Computed values

## Zr-Fe compound Zr2Fe in I4/mcm, no. 140, (101) surface, 6.3 Å film
GGA-PBEsol results
electronic density of states near the Fermi level (within about 0.2 eV): 1.345 states/eV per atom

## TaSiAs in P4/nmm, (100) surface, 7.0 Å film
GGA-PBEsol results
E_vac − EF: 4.6 eV

## ordered Ge0.5Si0.5O2 (110) surface in I41md, no. 109, 8.6 Å film
DFT-LDA results
electron affinity (EA): 5.8 eV

## Ge3Si in P-3m1, P substituting for Si, 1 in 8
HSE06 hybrid DFT results
calculated ε(lowest unoccupied) − ε(highest occupied): 0.000 eV

## CuCrS2 in R3m, (11-20) surface, 3.5 Å film
GGA-PBE results
remark: doubtful: it includes the strain energy of another functional's geometry
γ_surf: 0.5 J/m^2

## GeSi3C3Sn in P3m1, no. 156
PET-MAD-S 1.6 (machine-learned potential) results
cell volume per atom: 14 Å³/atom

## 2H-WTe2, 2D sheet, 2 layers
LDA (VWN) results
calculated smallest direct gap: 1.062 eV

## BiSbSe3 in R3m, no. 160, 2D sheet, 3 layers
HSEsol results
remark: doubtful
electron affinity (EA): 5.1 eV

## orthorhombic PtSi in Pnma, (001) surface, 8.9 Å film
BLYP results
remark: doubtful: it includes the strain energy of another functional's geometry
γ_surf: 0.9 J/m^2

## ordered Ba0.75Sr0.25S in Pm-3m, no. 221
DFT-LDA results
remark: doubtful: it includes the strain energy of another functional's geometry
mixing energy relative to SrS and BaS in the Fm-3m structure: 24.73 meV per atom

## orthorhombic GeS, 2D sheet, 2 layers
rev-vdW-DF2 results
electron affinity (EA): 3.7 eV
observed: GeS (Pnma): electron affinity = 4.11 eV (photoemission ionisation energy minus band gap)

## ordered Si0.875Ge0.125 in P-43m, no. 215
HSEsol results
calculated band-gap energy: 0.9 eV

## hexagonal ZnS, Ga dopant on a Zn site, 5.56% Ga
GGA-PBEsol results
remark: doubtful: the moment doesn't fit the electron count, so bands are partly filled on this k-mesh
total spin magnetic moment of the cell: 0.778 μB
maximum site-projected spin moment: 0.178 μB

## rock-salt NaH (110) surface, 8.5 Å film
r2SCAN meta-GGA results
electron affinity (EA): 1.0 eV

## GeBi3SbTe7 in P3m1, no. 156, neutral Sb interstitial, 36-atom cell
GGA-PBE results
calculated ε(lowest unoccupied) − ε(highest occupied): 0.000 eV

## zinc-blende ZnSe (110) surface, 6.0 Å film
GGA-PBEsol results
calculated band-gap energy: 1.9 eV
observed: bulk ZnSe (zincblende, F-43m): band gap = 2.82 eV (0 K)

## Al5InAs5P in Cm, no. 8
GGA-PBEsol results
ρ: 3.900 g cm⁻³
average nearest-neighbor distance ⟨dNN⟩: 2.436 angstrom
cell parameter a: 6.996 angstrom
length of lattice vector b: 12.11 angstrom
lattice parameter c: 6.986 angstrom
β angle of the conventional unit cell: 109.4 deg

## titanium niobium carbide (TiNbC2) in R-3m, no. 166, (11-20) surface, 6.2 Å film
DFT-LDA results
E_vac − EF: 4.2 eV

## Mg4SiGe in R-3m, (11-20) surface, 9.0 Å film
GGA-PBEsol results
E_vac − E_VBM: 3.9 eV

## BN in Fmm2, no. 42, 2D sheet, 1 layer
DFT-LDA results
E_vac − E_VBM: 6.1 eV

## hexagonal ZnTe (10-10) surface in P63mc, no. 186, 3.7 Å film
HSE06@PBE results
calculated smallest direct gap: 3.060 eV
observed: ZnTe (P63mc): band gap = 2.3 eV (nanostructure, micro-photoluminescence of single nanowires at room temperature)

## Ga2Al2Sb3As in P3m1
PET-MAD-S 1.6 (machine-learned potential) results
arithmetic mean of the Voigt and Reuss shear moduli: 31.77 GPa
VRH-averaged elastic modulus E: 79.93 GPa
C11: 100.2 GPa
C12: 37.55 GPa
C13: 25.08 GPa
C33: 119.4 GPa

## gallium indium oxide (GaInO3) in Cm, no. 8
MACE-MPA-0 (machine-learned potential) results
cell volume per atom: 13 Å³/atom
observed: GaInO3 (P63/mmc): volume = 11.42 Å³/atom (diffraction)

## high-pressure rhombohedral KO3Cl
GGA-PBE results
remark: doubtful: it includes the strain energy of another functional's geometry
formation energy from the elements: -0.7 eV atom⁻¹
observed: KO3Cl (monoclinic, P21/m): formation enthalpy = -93.5 kcal/mol, or -0.8109 eV/atom (298 K)

## strontium scandium zirconium oxide (SrSc2ZrO6) in Pmc21, no. 26, neutral missing O atom (site 4 of 4), 40-atom cell
GGA-PBEsol results
avg. 1NN radial relaxation around the defect (+ outward, − inward): 0.020 angstrom
maximum host-atom displacement: 0.126 angstrom

## Sn2Si5 in R3m, neutral Si-on-Sn antisite (site 1 of 4), 42-atom cell
r2SCAN meta-GGA results
electronic density of states near the Fermi level (within about 0.4 eV): 0.040 states/eV per atom

## titanium tantalum niobium carbide (TiTa3Nb2C3) in Cm, no. 8, neutral missing C atom (next to 1 Nb and 5 Ta), 27-atom cell, from the pure elements
r2SCAN meta-GGA results
E_f: 3.1 eV

## niobium carbide (Nb2C) in P-3m1, no. 164, (11-20) surface, 7.8 Å film
SevenNet-l3i5 (machine-learned potential) results
γ_surf: 2.7 J/m^2

## scandium vanadium nitride (Sc2VN3) in P-3m1, no. 164, (10-10) surface, 7.9 Å film
GGA-PBE results
remark: doubtful: it includes the strain energy of another functional's geometry
γ_surf: 2.4 J/m^2

## ordered AlP0.75As0.25 (010) surface in Cm, no. 8, 9.8 Å film
GGA-PBE results
electron affinity (EA): 4.7 eV

## dhcp Al (0001) surface, 4.7 Å film
DFT-LDA results
γ_surf: 0.9 J/m^2
observed: Al (Fm-3m): mean surface energy = 1.08 J/m² (solid at melting point)

## titanium silicide (TiSi) in Cmmm, no. 65
GGA-PBEsol results
remark: doubtful
average Fermi velocity: 4.345 10⁵ m/s